First-principles data

| Compound | Space group | System | Theory | Result | experimental value |
|---|---|---|---|---|---|
| Ir4Ga3Si | Im-3m | - | PET-MAD-S 1.6 (machine-learned potential) | G_H 23.20 GPa; VRH Young's modulus 67.05 GPa; elastic stiffness c11 205.3 GPa; elastic stiffness c12 203.2 GPa; elastic stiffness c44 72.28 GPa; Poisson's ratio ν_H in the Hill approximation 0.445 | - |
| ZnSe | - | (110)-plane biaxial strain: -1.5% | PET-OMAD-S (machine-learned potential) | energy relative to the unstrained structure 3.715 meV/atom; average in-plane normal stress (+ tensile, − compressive) -1.789 GPa | - |
| Al3As2Sb | P3m1, no. 156 | (0001)-plane biaxial strain: +0.5% | r2SCAN | perpendicular strain ε_⊥ along the (0001) normal -0.212 % | - |
| TiWO4 | Cmmm, no. 65 | - | r2SCAN | electronic density of states near the Fermi level (within about 0.2 eV) 0.612 states/eV per atom | - |
| TiW | Pm-3m | - | EAM (force field) | energy relative to the R3 phase 10.25 meV/atom | - |
| Al | I4_1/amd, no. 141 | - | PBE | electronic density of states near the Fermi level (within about 0.2 eV) 0.499 states/eV per atom; average Fermi velocity 13.71 10⁵ m/s; intraband plasma frequency ω_p (isotropic average) 12.44 eV; ħω_p,ab 12.04 eV; c-axis unscreened plasma energy 13.20 eV; mean ρ_0 × λ over crystal directions 4.810 10⁻¹⁶ Ω m² | Al (Fm-3m): plasma energy 12.3 eV (Drude fit to optical data), plasma energy 15.2 eV (from fit of measured dielectric function to free-electron model, optical), product of resistivity and mean free path 7.6 10⁻¹⁶ Ω m² (single crystal, by Fuchs' model, residual resistivity against thickness) |
| TiMnLa2O6 | Fm-3m, no. 225 | - | PBEsol | electronic density of states near the Fermi level (within about 0.2 eV) 0.294 states/eV per atom; spin polarisation in the vicinity of the Fermi level -95.84 % | - |
| CdZnSn4O10 | Amm2 | - | LDA | volume 13.2 A^3/atom | - |